First-principles data

monoclinic Li4Cd2SnGeS8 (Pm, No. 6), under an applied pressure of 0.5 GPa by GGA-PBEsol -> atomic volume 21.4 Å³/atom
hexagonal NbWSe2Te2 (P-6m2, No. 187), -1% [11-20] uniaxial strain by rev-vdW-DF2 -> atomic volume 23.3 Å³/atom
tetragonal CoGa3 (P4_2/mnm, No. 136), -1.5% [001] uniaxial strain by PET-OMat-S (machine-learned potential) -> atomic volume 15.9 Å³/atom; vs experiment: unstrained CoGa3 (P42/mnm): volume 15.60 Å³/atom (diffraction)
cubic SiGe7 (P-43m, No. 215), -1.6% equibiaxial strain in (111) by GGA-PBEsol -> atomic volume 22.0 Å³/atom
hexagonal ScZn3 (P6_3/mmc, No. 194) by GGA-PBE -> atomic volume 16.7 Å³/atom
rhombohedral LaY4N5 (R-3m, No. 166) by LDA -> atomic volume 14.7 Å³/atom
tetragonal SrPbTi2O6 (I-42m, No. 121) by SevenNet-l3i5 (machine-learned potential) -> atomic volume 12.4 Å³/atom
monoclinic Sn2SiGe3 (Cm, No. 8) by GGA-PBEsol -> atomic volume 26.0 Å³/atom
trigonal Sn2SbI (P3m1, No. 156) by PET-OMat-S (machine-learned potential) -> atomic volume 42.4 Å³/atom
rhombohedral cadmium metastannate (CdSnO3) (R32, No. 155), +1.5% equibiaxial strain in (0001) by MACE-MPA-0 (machine-learned potential) -> atomic volume 13.6 Å³/atom
monoclinic W3Mo2 (C2/m, No. 12), -1% equibiaxial strain in (010) by GGA-PBE -> atomic volume 15.9 Å³/atom
orthorhombic Ca2Zr2Se3Te3 (Amm2, No. 38) by LDA -> atomic volume 29.6 Å³/atom
SnGe3 (P-4m2) by PBEsol+SOC -> atomic volume 25.9 Å³/atom
rutile TiO2 (P42/mnm), -1% biaxial strain in the (001) plane by Buckingham (force field) -> atomic volume 10.0 Å³/atom; vs experiment: unstrained TiO2 (P42/mnm): volume 10.39 Å³/atom (diffraction)
S (C2/m) by PBE+D3(BJ) -> atomic volume 17.1 Å³/atom; vs experiment: S (Fddd): volume 25.78 Å³/atom (diffraction)
orthorhombic SnSiO4 (Cmmm, No. 65), -1.5% equibiaxial strain in (001) by PET-MAD-S 1.6 (machine-learned potential) -> atomic volume 9.7 Å³/atom
HfNb3N4 (Pmm2), -0.75% biaxial strain in the (010) plane by GGA-PBEsol -> atomic volume 10.5 Å³/atom
orthorhombic PbSnOF2 (Pmmn, No. 59) by GGA-PBEsol -> atomic volume 17.7 Å³/atom
orthorhombic TiNbGe2 (Cmmm, No. 65), under an applied pressure of 5 GPa by GGA-PBE -> atomic volume 16.0 Å³/atom
monoclinic SnSi3O8 (C2/m, No. 12), -2% equibiaxial strain in (010) by GGA-PBE -> atomic volume 8.8 Å³/atom
trigonal CdHgZn2Se4 (P3m1, No. 156) by PET-OMAD-S (machine-learned potential) -> atomic volume 25.3 Å³/atom
trigonal MgCu2S2Se (P3m1, No. 156), under an applied pressure of 2 GPa by CHGNet 0.3.0 (machine-learned potential) -> atomic volume 19.8 Å³/atom
1T-TiSSe by rVV10 -> atomic volume 21.1 Å³/atom
cubic iron(II) oxide (FeO) (Fm-3m, No. 225), +4.5% [111] uniaxial strain by GGA-PBE -> atomic volume 10.0 Å³/atom; vs experiment: unstrained FeO (Fm-3m): volume 10.12 Å³/atom (298 K, diffraction)
orthorhombic tungsten carbide (WC) (Cmcm, No. 63), -2.4% [100] uniaxial strain by SevenNet-l3i5 (machine-learned potential) -> atomic volume 11.0 Å³/atom; vs experiment: unstrained WC (P-6m2): volume 10.38 Å³/atom (diffraction)
tetragonal K2NiO2 (I4/mmm, No. 139), -2.4% equibiaxial strain in (001) by GGA-PBEsol -> atomic volume 18.7 Å³/atom; vs experiment: unstrained K2NiO2 (I4/mmm): volume 20.06 Å³/atom (diffraction)
Cs3NbO8 (I-42m) by GGA-PBE -> atomic volume 20.1 Å³/atom
tetragonal YSc2N3 (P4/mmm, No. 123), -1.5% equibiaxial strain in (100) by LDA -> atomic volume 11.7 Å³/atom
PbSrZr2O6 (Fm-3m) by LDA -> atomic volume 13.9 Å³/atom
trigonal GeGa2Sb2S7 (P3m1, No. 156) by rVV10 -> atomic volume 22.1 Å³/atom
CdZrCSe (P3m1), +1% uniaxial strain along [0001] by LDA -> atomic volume 21.4 Å³/atom
cubic GeSi7 (P-43m, No. 215) by PET-OMAD-S (machine-learned potential) -> atomic volume 20.3 Å³/atom